First-principles data

Formula	Symmetry	Functional	Bulk modulus [GPa]	measured
ScBe3AlC3	R3m, #160	r2SCAN	187	-
Zr2Ga	I4/mcm, #140	r2SCAN	112	-
marcasite-type OsP2	Pnnm, #58	r2SCAN	223	-
AcSi2P2N7	Pmn21, #31	r2SCAN	131	-
zinc-blende BP	F-43m, #216	r2SCAN+rVV10	171	bulk modulus = 173 GPa (zinc blende, elastic measurements)
SrB4O7	Pmn21, #31	r2SCAN	160	-
La3CuSnS7	P63	r2SCAN	57	-
B1 NaF	-	r2SCAN	55	bulk modulus = 46.48 GPa (NaCl structure, ultrasonic)
PrBS3	Pna21, #33	r2SCAN	59	-
MgTiW3N6	P-31m, #162	r2SCAN	265	-
Ta9O21(AsO4)	I-4, #82	r2SCAN	190	-
K7AgSc8Cl16F16	Fmm2, #42	r2SCAN	22	-
LuAlCO	R-3m, #166	r2SCAN	174	-